- Li2PdH4 (I4/mmm), (101) surface, 14.7 Å film: HSE06 calculated direct band gap 3.032 eV
- orthorhombic ordered Si₀.₅Ge₀.₅ (Imm2, no. 44): HSE03 calculated direct band gap 1.596 eV
- BiSbTe3 (P21/m), sheet, 1 layer: LDA calculated direct band gap 1.084 eV
- (112̄0) trigonal ordered Ga₀.₅Al₀.₅N surface (P3m1, no. 156), t_film = 7.9 Å: PBEsol calculated direct band gap 2.148 eV
- BiSbSe3 (R3m), sheet, 2 layers: HSE06 calculated direct band gap 0.741 eV
- MgCdSSe (P3m1), (11-20) surface, 4.2 Å film: HSE06@PBE calculated direct band gap 3.708 eV
- monoclinic BiSbSe₂Te (P2/m, no. 10), nanosheet, 1L: HSE06@PBE calculated direct band gap 1.683 eV [measured: bulk BiSbSe2Te (alloy, R-3m): band gap = 0.26 eV (5 K, onset of infrared transmittance)]
- rhombohedral Bi₂Te₃ (R3̄m, no. 166), nanosheet, 2 ML: PBEsol0 calculated direct band gap 1.428 eV [measured: bulk Bi2Te3 (R-3m): smallest direct gap = 0.18 eV]
- (001) Si surface, slab thickness 8.2 Å, H-passivated: r2SCAN+rVV10 calculated direct band gap 1.695 eV [measured: bulk Si (Fd-3m): smallest direct gap = 3.4 eV (298 K, at Γ)]
- rhombohedral ordered In₀.₅Ga₀.₅S (R3m, no. 160), nanosheet, 2 ML: HSE06@PBE calculated direct band gap 2.303 eV
- stishovite (SiO₂) (P4₂/mnm, no. 136): LDA calculated direct band gap 5.673 eV [measured: optical gap = 8.75 eV (single crystal, 290 K, optical absorption threshold)]
- (010) monoclinic Al₂GaInP₄ surface (Cm, no. 8), t_film = 7.9 Å: HSE06@PBE calculated direct band gap 2.390 eV
- (010) monoclinic Sn₂Pb₃S₅ surface (C2/m, no. 12), t_film = 11.7 Å: PBEsol calculated direct band gap 0.957 eV
- (101̄0) wurtzite CdS surface (P6₃mc, no. 186), t_film = 14.3 Å: revPBE+D3(BJ) calculated direct band gap 1.543 eV [measured: bulk CdS (wurtzite, P63mc): band gap = 2.42 eV (at Γ)]
- MgGeO2 (Pnma), (001) surface, 10.1 Å film: PBE0@PBE calculated direct band gap 3.487 eV
- (112̄0) rhombohedral ordered Cd₀.₅Hg₀.₅S surface (R3m, no. 160), t_film = 10.5 Å: PBE calculated direct band gap 0.966 eV